Crystal  Symmetry  Case  Functional  Calculated band gap [eV]  measured
(010)-oriented TlRbTe surface  Pnma  7.7 Å slab  HSE06@PBE  1.60  -
2H-CdI2  P-3m1  sheet, 2 layers  HSE06@PBE  3.21  CdI2 (P-3m1): band gap = 3.48 eV (an indirect gap, at 77 K, by optical absorption, on a single crystal)